Compound; Symmetry; Case; experiment; Method; Atomic volume [Å^3/atom]
TiGe; P4/nmm, no. 129; -; -; GGA-PBEsol; 15.9
ordered Si₀.₅Ge₀.₅; Cm, no. 8; -; -; GGA-PBEsol; 23.1
In4Sb3As; P-43m; -; -; PET-OMAD-S (machine-learned potential); 32.9
ordered Cd₀.₅Hg₀.₅Se; P4̄m2, no. 115; (001) in-plane biaxial strain of -1%; -; GGA-PBE; 30.1
In₂NP; P6̄m2, no. 187; -; -; rev-vdW-DF2; 24.8
ordered Sn₀.₅Ge₀.₂₅Si₀.₂₅O₂; Cmm2, no. 35; (010) in-plane biaxial strain of -1.5%; -; rigid-ion Morse (force field); 10.1
FeCo₂Pt; C2/m, no. 12; -; -; GGA-PBEsol; 12.2
AgInSi; I4mm, no. 107; -; -; rev-vdW-DF2; 19.5
W₂AlN; P6₃/mmc, no. 194; -; -; PET-OMat-S (machine-learned potential); 12.9
Ru₄CuAl₅; P6̄m2, no. 187; -; -; DFT-LDA; 13.4
MgSnN2; R3m; at 7.5 GPa; -; PET-OMAD-S (machine-learned potential); 13.3
CsAlSiO4; P63; -; CsAlSiO4 (Pna21): volume = 16.22 Å³/atom (diffraction); GGA-PBE; 16.7
KInBrI; R3m; at 1.5 GPa; -; MACE-MPA-0 (machine-learned potential); 38.4
ordered ZnSe₀.₈Te₀.₂; I4̄m2, no. 119; (100) in-plane biaxial strain of -2%; -; Stillinger-Weber (force field); 23.4
ordered RuNiSi₀.₅Ge₀.₅; P3m1, no. 156; at p = 2.5 GPa; -; GGA-PBEsol; 12.0
KYZr₂O₆; P4/mmm, no. 123; -; -; MACE-MPA-0 (machine-learned potential); 14.2
IrNi₃Cu₂Al₄; P3m1, no. 156; -; -; AM05; 13.5
Y2MgSe4; Fd-3m; -; -; MACE-MPA-0 (machine-learned potential); 28.8
ordered NaTa₀.₅Nb₀.₅O₃; C2, no. 5; -; -; GGA-PBE; 13.9
MnPS₃; C2/m, no. 12; -; -; rev-vdW-DF2; 19.9
ordered AlP₀.₆As₀.₄; I4̄m2, no. 119; (110) in-plane biaxial strain of -1.5%; -; GFN1-xTB (tight binding); 21.2
BaPbZrNbO₆; P4₂/mmc, no. 131; -; -; MACE-MPA-0 (machine-learned potential); 14.7
CoNi₂Si₆; I4/mmm, no. 139; uniaxially strained by -1% along [100]; -; PET-OMAD-S (machine-learned potential); 12.7
Ag2CoSn; Pmm2; -; -; MACE-MPA-0 (machine-learned potential); 17.0
SiGeN2O; P21; -; -; SevenNet-l3i5 (machine-learned potential); 13.1
ScPt₂In₃; R3m, no. 160; -; -; PET-OMat-S (machine-learned potential); 22.5
ordered Cd₀.₆Zn₀.₄S₀.₆Se₀.₄; Cm, no. 8; uniaxially strained by +1.5% along [001]; -; GGA-PBEsol; 23.8
Fe; I4/mmm, no. 139; -; Fe (Im-3m): volume = 11.78 Å³/atom (298 K, diffraction); r²SCAN; 11.4
ordered Hf₀.₅Ti₀.₅WSi₂; Pm, no. 6; -; -; PET-OMat-S (machine-learned potential); 15.1
ordered W₀.₅Mo₀.₅SSe; P3m1, no. 156; -; -; GFN1-xTB (tight binding); 18.3
LiHgO; C2/c; at 2.5 GPa; -; optB88-vdW; 14.3
W2O3S3; Cmm2; -; -; GGA-PBEsol; 24.1